DFT results

According to LDA+U, monoclinic SnTiO3 (P2_1/m, No. 11) ((010) plane strained biaxially by +2.4%) has a calculated minimum vertical band gap of 2.407 eV.
According to rigid-ion Morse (force field), Ni2GeO4 (Fd-3m) (+2% biaxial strain in the (001) plane, other dimensions held) has a lowest q = 0 optical phonon frequency ν_opt (minus sign if imaginary) of 131.6 cm⁻¹.
At the r2SCAN meta-GGA level, orthorhombic AlWN3 (Ama2, No. 40) shows a calculated E_gap of 1.86 eV.
At the HSE06 hybrid DFT level, tetragonal Ag2CuSiS4 (I-4, No. 82) shows a calculated E_gap of 0.00 eV.
According to r2SCAN+D3(BJ), trigonal InGa2AlAs4 (P3m1, No. 156) has a calculated minimum vertical band gap of 0.777 eV.
At the SevenNet-0 (machine-learned potential) level, cubic ScCuCoGa (F-43m, No. 216) shows a mean atomic volume of 14.1 A^3/atom.
According to GGA-PBEsol, orthorhombic LaMoN3 (Pmc2_1, No. 26) (uniaxial strain ∥ [010]: -0.8%) (remark: doubtful) has a relative permittivity εr (electronic contribution, averaged over directions) of 15.17 and a directionally averaged long-wavelength refractive index of 3.894.
At the GGA-PBEsol level, tetragonal YFe2GeSi (I4mm, No. 107) (remark: without LO-TO splitting) shows a highest Γ-point phonon frequency of 432 cm⁻¹.
At the r2SCAN meta-GGA level, tetragonal PtNiSi (P4_2/mmc, No. 131) (remark: without LO-TO splitting) shows a highest Γ-point phonon frequency of 427 cm⁻¹.
At the HSE06 hybrid DFT level, trigonal MgHgZn2Te4 (P3m1, No. 156) shows a calculated minimum vertical band gap of 1.303 eV and an orientationally averaged effective hole mass (harmonic average) of 0.263 m0.
According to HSE06 hybrid DFT, tetragonal BePbGe2P4 (I-4, No. 82) has a mean atomic volume of 21.4 A^3/atom.
According to MS2, Tl2MoCl6 (Fm-3m) has a total magnetic moment per atom of 0.22 μB/atom.
According to BEEF-vdW, cubic PtAu (Pm-3m, No. 221) (remark: without LO-TO splitting) has a highest Γ-point phonon frequency of 141 cm⁻¹.
According to optB88-vdW, Mg2Zn4S2TeSe3 (C2) (remark: doubtful: it includes the strain energy of another functional's geometry) has an energy of mixing ΔE_mix (reference states: MgZn2SSe2 and MgZn2STe2, both in space group Imm2) of -1.595 meV per atom.
According to SevenNet-l3i5 (machine-learned potential), orthorhombic SrMgGaAl2 (Imm2, No. 44) has a Hill-averaged shear modulus GH of 19.60 GPa, an isotropic Young's modulus in the Voigt–Reuss–Hill (VRH) scheme of 51.43 GPa, a VRH Poisson's ratio of 0.312, a longitudinal acoustic velocity (polycrystalline average) of 4.602 km/s, a transverse elastic wave velocity in the polycrystal of 2.407 km/s and a Debye characteristic temperature from elastic data of 281.4 K.
According to SG4, tetragonal strontium thioaluminate (I422, No. 97) has a bulk modulus B of 39 GPa.
According to GGA-PBEsol, orthorhombic ReNi2 (Cmcm, No. 63) (remark: without LO-TO splitting) has a highest Γ-point phonon frequency of 283 cm⁻¹.
According to r2SCAN+SOC, tetragonal V3Pd2 (I4/mmm, No. 139) (keeping the V3Au2 lattice) has a DOS within ~0.2 eV of EF of 0.909 states/eV per atom.
According to LDA+U, LiMn3S4F2 (P-3m1) has a DOS within ~0.2 eV of EF of 0.218 states/eV per atom, an electron spin polarization in an energy window around EF of 99.04 % and a highest spin magnetic moment among all atomic sites of 4.443 μB.
According to SevenNet-0 (machine-learned potential), rhombohedral Cu2HfBr6 (R-3, No. 148) has a mean atomic volume of 30.5 A^3/atom.
At the GGA-PBEsol level, cubic LiHfIrGe (F-43m, No. 216) shows a static εr of 26.9.
At the vdW-DF-C09 level, hexagonal Sr2Hg2PAs (P-6m2, No. 187) shows a ΔEf of -0.74 eV per atom.
According to MS2, cubic MoMn2Al (Fm-3m, No. 225) (remark: doubtful) has a total magnetic moment per atom of 1.30 μB/atom.
At the GGA-PBEsol level, rhombohedral aluminum nitride (R3m, No. 160) shows a lowest q = 0 optical phonon frequency ν_opt (minus sign if imaginary) of 136.5 cm⁻¹, a direction-averaged lattice contribution to the thermal conductivity at 300 K of 204.8 W/m·K, a lattice thermal conductivity perpendicular to the c axis at 300 K of 227.8 W/m·K and an average lattice thermal conductivity of the isotopically pure crystal at 300 K of 205.0 W/m·K. When AlN (P63mc) is measured, the thermal conductivity is 285 W/(m K) (300 K) and the thermal conductivity is 285 W/(m K) (295 K).